scheelite-type YVO4 [I41/a], -1% uniaxial strain along [001]
functional: PBEsol
total (electronic + ionic) dielectric constant: 17
experimental value: unstrained YVO4 (I41/amd): static permittivity 9.9 (polycrystal, microwave dielectric measurement)

tetragonal Cs2HfCl4Br2 [I4/mmm]
functional: r2SCAN+D3(BJ)-ATM
wavenumber of the lowest-lying optical phonon at the Brillouin zone centre (negative if imaginary): 38.49 cm⁻¹
average high-frequency dielectric constant: 2.956
mean long-wavelength refractive index: 1.719
optical birefringence (extraordinary minus ordinary): 0.034

trigonal Ta4Nb5 [P-3m1]
functional: HSE06
mean density of states in a window of roughly ±0.2 eV centred on EF: 1.156 states/eV per atom

VSTe [P-6m2]
functional: r2SCAN+rVV10
formation energy from the elements: -0.7 eV atom⁻¹